Task: estimate the DFT (PBEsol) result for corundum-type Mg<sub>4</sub>O<sub>9</sub>Ta<sub>2</sub> ((11-20) biaxial strain, ε = -1%).
Answer: lattice parameter a 5.130 Å, length of lattice vector c 13.87 Å, ρ 6.281 g cm⁻³, mean distance to the closest neighbouring atom 1.960 Å, shortest O nearest-neighbour distance 1.901 Å and distance from oxygen to the furthest atom in its first coordination sphere 2.190 Å
When unstrained Mg4O9Ta2 (P-3c1) is measured, a = 5.163, c = 14.035 Å (single crystal, single-crystal X-ray diffraction).